Simulation summary

Formula, Space group, System, Method, Remark, Result, experiment
niobium diarsenide, C2/m, started as C2/m, r2SCAN, -, unit-cell parameter a 9.371 angstrom; b lattice parameter 3.415 angstrom; lattice parameter c 7.835 angstrom; mass density 7.386 g/cm3; mean nearest-neighbour distance 2.609 angstrom; conventional-cell β 119.5 deg, "a = 9.356, b = 3.383, c = 7.797 Å (powder X-ray diffraction, on the paper's own axes), density 7.41 g/cm³ (monoclinic)"
Mg3FeLu4, P4/mmm, on the lattice of Lu4FeZn3, PET-OMat-S (machine-learned potential), -, C44 41.80 GPa; Poisson's ratio from the Hill-averaged bulk and shear moduli 0.335; longitudinal sound velocity vl (polycrystalline) 3.895 km/s; aggregate shear-wave velocity VS 1.940 km/s; Debye temperature ΘD from the average sound velocity 237.6 K, -
CrTe5, Cmcm, -, HSE06, -, net magnetic moment μ 0.35 μB/atom, -
ordered CuInSe1.75S0.25, Imm2, -, AK13, -, electron effective mass 0.12 m0, -
Al4CoPt2, P4/mmm, -, PBEsol+DMFT, -, computed band gap 0.00 eV, -
ordered MgSn0.75Ge0.25P2, P1, -, PBEsol, -, E_form -0.29 eV atom⁻¹, -
FeNi5, P4/mmm, +3% biaxial strain in the (001) plane, HSEsol, -, DOS within ~0.2 eV of EF 0.469 states/eV per atom; spin polarization near EF -49.73 %; largest single-site spin moment (m_max) 3.244 μ_B, -
Ni7W6, R-3m, +1.5% biaxial strain in the (0001) plane, r2SCAN, -, DOS within ~0.4 eV of EF 1.060 states/eV per atom; strain energy Es 9.780 meV per atom; mean in-plane stress (negative in compression) 8.055 GPa, -
CaTiAs2O8, P-3, -, MACE-MPA-0 (machine-learned potential), doubtful, atomic volume 14.1 Å3/atom, -
TaCaNO2, P4mm, -, HSE06, -, unit-cell parameter a 3.841 angstrom; lattice parameter c 4.533 angstrom; mass density 6.632 g/cm3; mean nearest-neighbour distance 2.016 angstrom, -
lanthanum fluoride sulfide, P4/nmm, -, PET-MAD-S 1.6 (machine-learned potential), -, atomic volume 19.1 Å3/atom, volume 19.09 Å³/atom (diffraction)
ordered TaW4.5Mo0.5, P-3m1, +1.6% biaxial strain in the (11-20) plane, EAM (force field), -, strain energy Es 12.22 meV per atom; mean in-plane stress (negative in compression) 7.347 GPa, -
Lu5FeAg4, P4/mmm, -, HSE06, -, computed band gap 0.00 eV, -
Ir2UGe2, I4/mmm, "+3% biaxial strain in the (001) plane, other dimensions held", v2-sregTM, not the ground state, net magnetic moment μ 0.53 μB/atom, -
TiSiC2, P63mc, +0.75% uniaxial strain along [11-20], PBEsol, doubtful, hole conductivity effective mass (directional harmonic mean) 1.534 m0, -
germanium monoselenide, P63/mmc, -2.4% biaxial strain in the (10-10) plane, OFR2, -, atomic volume 21.4 Å3/atom, unstrained GeSe (Pnma): volume 22.57 Å³/atom (diffraction)